First-principles data

SnSiO4 [P312], P312 order with 88% unlike pairs
functional: DFT (r2SCAN)
formation energy from the elements: -2.22 eV/atom

Au-Ag-Cd compound Au₄Ag₂Cd₃ [C2/m]
functional: DFT-PBEsol
volume: 18.0 Å^3/atom

iron gallium carbide (Fe₃GaC₂) [P6₃/mmc]
functional: DFT (r2SCAN)
single-crystal elastic constant C13: 139.5 GPa
single-crystal elastic constant C33: 321.2 GPa
single-crystal elastic constant C44: 76.83 GPa
largest local magnetic moment (spin contribution): 2.199 μB
νH: 0.358
vL (polycrystal): 6.288 km s⁻¹

ordered In₁.₅Ga₂.₅C₃ [Pm]
functional: hybrid DFT (HSE06)
remark: doubtful: it includes the strain energy of another functional's geometry
formation energy from the elements: 0.75 eV/atom

lithium tantalum oxide (Li₂TaO₃) [C2/m], atomic ordering with Imm2 symmetry
functional: RPA@r2SCAN
E − E(C2/m ordering): 15.82 meV atom⁻¹

TiSnPtTe6 [R3]
functional: rev-vdW-DF2
density of states within about 0.2 eV of the Fermi energy: 0.702 states/eV per atom

Co-Pt-Au-Pd compound Co₂Pt₄AuPd [P4mm]
functional: DFT (r2SCAN)
calculated E_gap: 0.00 eV

TiO [P-62m], +1.5% biaxial strain in the (0001) plane
functional: GFN1-xTB (tight binding)
volume: 10.3 Å^3/atom
observed: unstrained TiO (Fm-3m): volume = 9.11 Å³/atom (diffraction)

Ca-Pt-Pd-Pb compound Ca₂PtPdPb₄ [Amm2]
functional: DFT-PBEsol
density of states within about 0.2 eV of the Fermi energy: 0.415 states/eV per atom

silver tin antimonide (AgSnSb) [P3m1], (0001) plane strained biaxially by +0.5%
functional: DFT (r2SCAN)
density of states within about 0.2 eV of the Fermi energy: 0.428 states/eV per atom
average Fermi velocity: 8.479 10⁵ m/s
strain energy: 0.057 meV atom⁻¹
direction-averaged in-plane stress σip (positive for tension): 0.116 GPa

gamma-Cu3Sn [Fm-3m]
functional: DFT (r2SCAN)
volume: 14.1 Å^3/atom
observed: Cu3Sn (Cmcm): volume = 14.27 Å³/atom (293 K, diffraction)

calcium platinum oxide (Ca₂PtO₄) [Cmmm]
functional: hybrid DFT (HSE06)
calculated lowest direct band-gap energy E_dir: 3.420 eV